crystal & space group & functional & remark & result & measured \\
\hline
Th$_4$Sb$_3$ (thorium antimonide) & I-43d & r²SCAN+rVV10 & - & maximum local magnetic moment 0.23 μB; magnetisation μ$_{0M}$ 0.10 T; absolute DOS spin polarization at E$_F$ 33 %; energy of the lowest non-ferromagnetic order relative to the ferromagnetic state 10 meV per magnetic atom & - \\
Cs$_2$MnI$_4$ (cesium manganese iodide) & I-42m & r²SCAN+U+rVV10 & the magnetic order is undecided & maximum local magnetic moment 4.54 μB; magnetisation μ$_{0M}$ 0.18 T; energy of the lowest non-ferromagnetic order relative to the ferromagnetic state 0.0 meV per magnetic atom & - \\
LiCoSn4 & I4/mcm & r2SCAN meta-GGA & - & maximum local magnetic moment 0.73 μB; magnetisation μ$_{0M}$ 0.00 T; absolute DOS spin polarization at E$_F$ 0.0 %; energy of the lowest non-ferromagnetic order relative to the ferromagnetic state -2 meV per magnetic atom & - \\
Mn$_5$Si$_3$C & P6$_3$/mcm & DFT-LDA & the magnetic order is undecided & maximum local magnetic moment 0.19 μB; magnetisation μ$_{0M}$ 0.06 T; absolute DOS spin polarization at E$_F$ 19 %; energy of the lowest non-ferromagnetic order relative to the ferromagnetic state 0.0 meV per magnetic atom & - \\
Fe4BeP & P-3m1 & r2SCAN meta-GGA & - & maximum local magnetic moment 2.74 μB; magnetisation μ$_{0M}$ 1.77 T; absolute DOS spin polarization at E$_F$ 25 %; energy of the lowest non-ferromagnetic order relative to the ferromagnetic state 54 meV per magnetic atom & - \\
KRhO$_3$ (potassium rhodium oxide) & Pm-3m & r2SCAN meta-GGA & - & maximum local magnetic moment 1.07 μB; magnetisation μ$_{0M}$ 0.47 T; absolute DOS spin polarization at E$_F$ 61 %; energy of the lowest non-ferromagnetic order relative to the ferromagnetic state 21 meV per magnetic atom & - \\
Ag2WBr6 & C2/m & r²SCAN+rVV10 & the magnetic order is undecided & maximum local magnetic moment 1.34 μB; magnetisation μ$_{0M}$ 0.09 T; absolute DOS spin polarization at E$_F$ 85 %; energy of the lowest non-ferromagnetic order relative to the ferromagnetic state 3 meV per magnetic atom & - \\
K$_2$NaMnP$_2$ (potassium sodium manganese phosphide) & Ibam & DFT (PBE) & - & maximum local magnetic moment 2.80 μB; magnetisation μ$_{0M}$ 0.00 T; absolute DOS spin polarization at E$_F$ 0.0 %; energy of the lowest non-ferromagnetic order relative to the ferromagnetic state -117 meV per magnetic atom & - \\
MnTiO3 & R3c & DFT (PBE) & - & maximum local magnetic moment 3.88 μB; magnetisation μ$_{0M}$ 0.00 T; energy of the lowest non-ferromagnetic order relative to the ferromagnetic state -83 meV per magnetic atom & ordered moment = 3.9 μB (for Mn, 2 K, neutron diffraction) \\
MoCrCCl$_2$ & P2/m & r²SCAN+rVV10 & - & maximum local magnetic moment 2.55 μB; magnetisation μ$_{0M}$ 0.00 T; energy of the lowest non-ferromagnetic order relative to the ferromagnetic state -125 meV per magnetic atom & - \\
Ba$_2$ScIrO$_6$ (barium scandium iridium oxide) & Fm-3m & r2SCAN meta-GGA & - & maximum local magnetic moment 0.83 μB; magnetisation μ$_{0M}$ 0.17 T; absolute DOS spin polarization at E$_F$ 100 %; energy of the lowest non-ferromagnetic order relative to the ferromagnetic state 42 meV per magnetic atom & - \\
ThGdAsO$_2$ & Cmce & r2SCAN meta-GGA & - & maximum local magnetic moment 6.86 μB; magnetisation μ$_{0M}$ 0.00 T; energy of the lowest non-ferromagnetic order relative to the ferromagnetic state -2.9 meV per magnetic atom & - \\
intermetallic CeNbCo$_7$ & R-3m & DFT (PBE) & - & maximum local magnetic moment 1.41 μB; magnetisation μ$_{0M}$ 0.61 T; absolute DOS spin polarization at E$_F$ 52 % & - \\
LiCrTcO$_4$ (lithium chromium technetium oxide) & Pmma & r²SCAN+U & - & maximum local magnetic moment 2.43 μB; magnetisation μ$_{0M}$ 0.00 T; energy of the lowest non-ferromagnetic order relative to the ferromagnetic state -110 meV per magnetic atom & - \\
Tl$_2$Mn$_3$S$_4$ (thallium manganese sulfide) & Ibam & r²SCAN+rVV10 & - & maximum local magnetic moment 4.03 μB; magnetisation μ$_{0M}$ 0.00 T; energy of the lowest non-ferromagnetic order relative to the ferromagnetic state -335 meV per magnetic atom & - \\
Ru$_2$TiSb (ruthenium titanium antimonide) & I4/mmm & r²SCAN+rVV10 & the magnetic order is undecided & maximum local magnetic moment 0.47 μB; magnetisation μ$_{0M}$ 0.19 T; absolute DOS spin polarization at E$_F$ 88 %; energy of the lowest non-ferromagnetic order relative to the ferromagnetic state 2 meV per magnetic atom & - \\